YCo2Ge2 [I4/mmm] by AM05 (remark: without LO-TO splitting) => ω_max(Γ) 298 1/cm
Ge4Pb3Sn5 [P3m1, trigonal] by PET-OMAD-S (machine-learned potential) => lowest q = 0 optical phonon frequency ν_opt (minus sign if imaginary) 15.75 1/cm
neodymium gold zinc silicide Nd2AuZnSi2 [P-6m2, hexagonal] by HSE06 => magnetization M 1.22 Bohr magnetons per atom
hexagonal delafossite CuO2Sc, uniaxial ε_[1-100] = -3%, ε⊥ = 0 by HSE06 => theoretical minimum direct energy gap 3.699 eV [observed: unstrained CuO2Sc (3-layer polytype, R-3m): optical gap = 3.88 eV (powder, UV-vis absorption spectra)]
In3GaTe2SeS [Cm] by LDA => theoretical band-gap energy 0.33 eV
ordered In0.2Al0.8As0.4Sb0.6 [Cm, monoclinic] by PET-OMAD-S+D3(BJ) (machine-learned potential) => bulk modulus 58 GPa
Ti2Mg [Cmcm] by HISS+SOC => DOS within ~0.2 eV of EF 0.520 states/eV per atom
HTeTl [P-1, triclinic], ε_biax = +1.6% in the (100) plane by HSE06 => theoretical minimum direct energy gap 0.751 eV